Simulation summary

| Crystal | Space group | System | Functional | Remark | Result | measured |
|---|---|---|---|---|---|---|
| cubic Mg₃Cu₃P₄ | P4̄3m, No. 215 | - | DFT (PBEsol) | - | cell volume per atom 18 Å³/atom | - |
| CaPtS3 | P63/mmc | - | vdW-DF-C09 | - | calculated minimum direct band gap 0.697 eV | - |
| monoclinic BiAs₇S₁₂ | Pm, No. 6 | - | HSE06+D3(BJ) | - | calculated bandgap 1.6 eV | - |
| Ti3Ga | I4/mmm | - | MS-PBEl | doubtful: it includes the strain energy of another functional's geometry | ΔE_f -0.3 eV per atom | - |
| trigonal Pt₃Pd₂Cu | P3̄m1, No. 164 | at 3 GPa | PBEsol+DMFT | - | largest persistent d-electron local moment in the paramagnet 0.102 Bohr magnetons; maximum short-time (τ = 0) d-shell moment 0.732 Bohr magnetons; mass enhancement m*/m 1.071 | - |
| Ga2Se2Te | I41md | +1% biaxial strain in the (100) plane | DD-PBE0 | - | calculated minimum direct band gap 2.528 eV | - |
| triclinic ZnGa₂SeTe₃ | P1, No. 1 | P1 order with 42% unlike pairs | PET-OMAD-S (machine-learned potential) | - | cell volume per atom 28 Å³/atom | - |
| TiSn2Pt2S10 | P3m1 | - | r²SCAN+rVV10 | - | crystallographic density D_x 5.358 g/cm3; average nearest-neighbor distance 2.468 angstrom; lattice constant a 3.571 angstrom; lattice parameter c 27.96 angstrom; mean bond length between the S site and its 3 nearest neighbours 2.468 angstrom | - |
| Ca2TaCo4Si3 | P-4m2 | - | SevenNet-0 (machine-learned potential) | without LO-TO splitting | maximum zone-center phonon frequency (no LO-TO splitting) 348 cm⁻¹ | - |
| trigonal InGa₃AsSb₃ | P3m1, No. 156 | - | DFT-LDA | doubtful: it includes the strain energy of another functional's geometry | ΔE_f -0.1 eV per atom | - |
| orthorhombic MgHfTiO₅ | Cmc2₁, No. 36 | +0.8% biaxial strain in the (001) plane | r2SCAN meta-GGA | doubtful | average electron effective mass 2.82 m_0 | - |
| BaAg2Ge2 | I4/mmm | +2.4% uniaxial strain along [100] | r²SCAN+rVV10 | - | density of electronic states g(E) within roughly 0.2 eV on either side of the Fermi level 0.363 states/eV per atom | - |
| In4AgAl3 | P4/mmm | - | PET-MAD-S 1.6 (machine-learned potential) | - | isotropic shear modulus μ (Hill approximation) 7.62 GPa; VRH-averaged elastic modulus E 21.86 GPa; second-order elastic constant C11 68.93 GPa; second-order elastic constant C12 54.57 GPa; second-order elastic constant C13 46.59 GPa; second-order elastic constant C33 73.94 GPa | - |
| tetragonal Fe₃Pt₂Ni₅ | P4/mmm, No. 123 | - | DFT-LDA | - | density of electronic states g(E) within roughly 0.2 eV on either side of the Fermi level 1.120 states/eV per atom; spin polarization near the Fermi level -42.00 %; highest spin magnetic moment among all atomic sites 2.590 Bohr magnetons | - |
| monoclinic BaAgNiAl₅ | C2/m, No. 12 | +0.75% uniaxial strain along [010] | DFT-LDA | - | calculated bandgap 0.0 eV | - |
| tetragonal Pr₂S₂Te | I4/mmm, No. 139 | - | DFT (PBEsol) | - | highest spin magnetic moment among all atomic sites 1.936 Bohr magnetons | - |
| tetragonal RbTlCu₂F₆ | I422, No. 97 | at 4 GPa | HSE06 hybrid DFT | - | density of electronic states g(E) within roughly 0.2 eV on either side of the Fermi level 0.206 states/eV per atom | - |
| tetragonal ordered Ta₀.₅Nb₀.₅W₃ | P4/mmm, No. 123 | - | DFT (PBEsol) | - | cell volume per atom 16 Å³/atom | - |
| triclinic Hg₃GeO₄ | P1, No. 1 | - | r²SCANh | - | calculated minimum direct band gap 3.202 eV | - |
| rhombohedral CaZnCdWO₆ | R3, No. 146 | - | r2SCAN meta-GGA | - | m_h* (harmonic average over directions) 2.692 m_0; median photon energy of the optical transitions 7.399 eV | - |
| C5H9Cl4Hg2NO2 | P1 | - | rVV10 | doubtful: the cell isn't fully relaxed | cell volume per atom 13 Å³/atom | volume 13.73 Å³/atom (293 K, diffraction) |
| monoclinic K₂PdHg₂Cl₈ | C2/m, No. 12 | +3% biaxial strain in the (100) plane | r2SCAN meta-GGA | doubtful | m_h* (harmonic average over directions) 4.739 m_0 | - |
| Ag5Pd5Sn2 | Pmm2 | Pmm2 order with 58% unlike pairs | vdW-DF3-opt2 | doubtful: it includes the strain energy of another functional's geometry | ΔE_f -0.2 eV per atom | - |
| Na2Mn3Cl8 | R-3m | spins parallel | optB86b-vdW+U | - | cell volume per atom 24 Å³/atom | Na2Mn3Cl8 (R-3m): volume 24.19 Å³/atom (diffraction) |